{"formula": "Mg9AlPd4Cu2", "sg": "P1", "case": "far pair", "xc": "HISS", "remark": "doubtful: it includes the strain energy of another functional's geometry", "E_int of the pair (< 0 for attraction) [eV]": 0.125}
{"formula": "Bi2 In1 Sb1 Te6", "sg": "Imm2, no. 44", "xc": "PBEsol", "formation energy [eV atom⁻¹]": -0.1}
{"formula": "B4 In1 Sb5", "sg": "Cm, no. 8", "case": "neutral Li in an interstitial position, 30-atom cell, from the pure elements", "xc": "TM", "remark": "doubtful: it includes the strain energy of another functional's geometry", "defect formation energy [eV]": 0.2}
{"formula": "Fe7Si", "sg": "I4/mmm", "case": "(100) surface, 7.9 Å film", "xc": "r2SCAN", "vacuum work function [eV]": 4.8}
{"formula": "Mo1 Ti4", "sg": "I4/m, no. 87", "case": "(100) surface plane, 10.7 Å film", "xc": "HSEsol", "calculated band gap [eV]": 0.0}
{"formula": "Al3 La1 Mn1", "sg": "Pm-3m, no. 221", "xc": "r2SCAN", "D(E) averaged from about 0.4 eV below to about 0.4 eV above EF [states/eV per atom]": 0.329}
{"formula": "Cl2 Li1", "sg": "P-1, no. 2", "case": "(100) surface plane, 7.0 Å film", "xc": "HSE06", "calculated band gap [eV]": 4.5}
{"formula": "Co1 Mn2 Sn1", "sg": "F-43m, no. 216", "xc": "HSE06", "magnetic moment [μB/atom]": 2.2, "measured": "saturation moment per atom 0.745 μB (polycrystal, 5 K, SQUID)"}
{"formula": "Ti2Ni2Zn3", "sg": "R-3m", "case": "(10-11) surface, 10.7 Å film", "xc": "r2SCAN+rVV10", "surface energy γ [J/m^2]": 2.4}
{"formula": "Cd2 Ge1 P1 Sb3 Sn1", "sg": "P1, no. 1", "xc": "HSE06", "remark": "doubtful: it includes the strain energy of another functional's geometry", "mixing energy relative to Cd2Sn2PSb3 and Cd2Ge2PSb3 in the C2 structure [meV per atom]": 3.640}
{"formula": "Al3 Cu3 Ni2", "sg": "P-62m, no. 189", "xc": "MACE-MPA-0 (machine-learned potential)", "elastic tensor component C44 [GPa]": 63.25, "ν (Hill average)": 0.308, "polycrystalline P-wave velocity [km s⁻¹]": 5.583, "polycrystalline transverse sound velocity [km s⁻¹]": 2.939, "Debye temperature from elastic constants [K]": 420.1}
{"formula": "Al1 In1 S1 Se1", "sg": "Cm, no. 8", "xc": "PBEsol", "formation energy [eV atom⁻¹]": -0.7}
{"formula": "FeRhS4", "sg": "P21/c", "case": "(010) surface, 11.0 Å film", "xc": "HSE06", "remark": "doubtful: this k-mesh is coarse for a metal", "ionization energy [eV]": 5.5}
{"formula": "B2 Mn1 Mo4 Si1", "sg": "Fmmm, no. 69", "case": "neutral B-on-Si antisite defect, 32-atom cell", "xc": "r2SCAN", "remark": "not the ground state", "D(E) averaged from about 0.4 eV below to about 0.4 eV above EF [states/eV per atom]": 0.513, "spin polarisation near the Fermi level [%]": 19.17, "total spin magnetic moment of the cell [μ_B]": 10.48, "maximum local spin moment [μ_B]": 2.717}
{"formula": "Au1 Ca2 Ga1", "sg": "Amm2, no. 38", "xc": "PET-OMAD-S (machine-learned potential)", "frequency of the lowest Γ-point optical mode (negative values denote imaginary frequencies) [cm⁻¹]": 95.24}
{"formula": "Hg2 S1 Te2 Zn1", "sg": "I-4m2, no. 119", "case": "(100) surface plane, 4.3 Å film", "xc": "HSE06", "electron affinity χ [eV]": 3.8}